HISS gives Ni2In (Fd-3m) a theoretical band gap Eg of 0.00 eV. DFT-PBEsol predicts that rhombohedral PbSnO3 (lead metastannate) (R-3, no. 148) has a theoretical band gap Eg of 2.89 eV. In experiments on PbSnO3 (Fd-3m), the band gap is 2.8 eV (powder, UV-vis diffuse reflectance). DFT-PBEsol predicts that tetragonal Zn3SrS4 (P4/mmm, no. 123) has a theoretical band gap Eg of 0.00 eV. r2SCAN+rVV10 predicts that orthorhombic Tl2ICl (Amm2, no. 38) (-0.5% biaxial strain in the (001) plane) has a theoretical band gap Eg of 2.00 eV. TPSSh gives cubic InRhTiMg (F-43m, no. 216) a theoretical band gap Eg of 0.89 eV. QSGW gives hexagonal BaBr2 (P-62m) (-3% uniaxial strain along [1-100]) a theoretical band gap Eg of 6.67 eV. r2SCAN+D4 gives tetragonal Al2ZnAuLa (I-4m2, no. 119) a theoretical band gap Eg of 0.00 eV. rMS-RPBEl predicts that CdAt2 (R-3m) (at 1 GPa) has a theoretical band gap Eg of 1.49 eV. AM05 predicts that trigonal B2NP (P3m1, no. 156) (+3% biaxial strain in the (11-20) plane, other dimensions held) has a theoretical band gap Eg of 0.39 eV. revTPSS predicts that tetragonal Cu2TiCaGe (I-4m2, no. 119) has a theoretical band gap Eg of 0.00 eV. DFT-PBEsol gives orthorhombic In3AlAsSb3 (Pmm2, no. 25) a theoretical band gap Eg of 0.00 eV. HSEsol predicts that tetragonal RhMoHfTa (P4mm, no. 99) (on the lattice of TaNbMoRh) has a theoretical band gap Eg of 0.00 eV. HSE06+D3 gives Bi2SSe2 (R-3m) a theoretical band gap Eg of 0.88 eV. DFT-HSE06 predicts that monoclinic Pt2Zr2S2Te5Se (Cm, no. 8) has a theoretical band gap Eg of 0.00 eV. MGGAC gives rhombohedral ZnMgSeTe (R3m, no. 160) a theoretical band gap Eg of 3.05 eV. DFT-HSE06 predicts that PdTe5 (P2/m) (+3.6% shear strain between [100] and [010]) has a theoretical band gap Eg of 0.00 eV. PBEsol+DMFT gives B2 CoFe (Pm-3m) (-3% biaxial strain in the (111) plane) a theoretical band gap Eg of 0.00 eV. Measurements on unstrained CoFe (phase not stated) find a band gap of 0 eV (metallic, no gap). DFT (LDA) predicts that orthorhombic GeSi7 (Cmm2, no. 35) (on the lattice of SnSi7) has a theoretical band gap Eg of 0.00 eV. DFT-r2SCAN gives triclinic Cd2Mg2Se3S (P1, no. 1) a theoretical band gap Eg of 1.95 eV. DSH predicts that orthorhombic ZnBaOSe (Cmcm, no. 63) (on the lattice of BaZnOS) has a theoretical band gap Eg of 3.47 eV. DFT-PBEsol predicts that tetragonal PtNb2V (P42/mmc, no. 131) has a theoretical band gap Eg of 0.00 eV. B3PW91 predicts that NiAs-type BaO (P63/mmc) (+2% biaxial strain in the (10-10) plane, other dimensions held) has a theoretical band gap Eg of 4.18 eV. Measurements on unstrained BaO (phase not stated) find a band gap of 3.8 eV (123 to 303 K). DFT (LDA) predicts that orthorhombic SiO2 (silica) (Ibam, no. 72) has a theoretical band gap Eg of 5.62 eV. Measurements on SiO2 (amorphous, fused silica) find a band gap of 8.7 eV. DFT-HSE06 predicts that Mg2SnSiN4 (I-42m) (at 2 GPa) has a theoretical band gap Eg of 2.75 eV. r2SCAN50 gives HP1-silicon disulfide (at 2 GPa) a theoretical band gap Eg of 6.40 eV. DFT-r2SCAN gives monoclinic Cu8NbTaTi2 (C2/m, no. 12) (-2% biaxial strain in the (010) plane) a theoretical band gap Eg of 0.00 eV. DFT-HSE06 predicts that monoclinic In2Ga3As4Sb (Cm, no. 8) has a theoretical band gap Eg of 0.63 eV. DFT-HSE06 gives tetragonal NiMo2Si2 (P4/mbm, no. 127) a theoretical band gap Eg of 0.00 eV. HISS+SOC predicts that tetragonal AgRhMg4 (P4/mmm, no. 123) (at 4.5 GPa) has a theoretical band gap Eg of 0.00 eV. DFT-HSE06 predicts that Lu3GaO6 (Cmc21) (at 12 GPa) has a theoretical band gap Eg of 5.38 eV. SCAN gives rhombohedral ScAs3Se6 (R3m, no. 160) a theoretical band gap Eg of 0.75 eV. DFT-HSE06 predicts that α-V2O5 (Pmmn) has a theoretical band gap Eg of 3.42 eV. In the lab, V2O5 (Pmmn) shows an optical gap of 2.2 eV (orthorhombic, single crystal, optical absorption edge).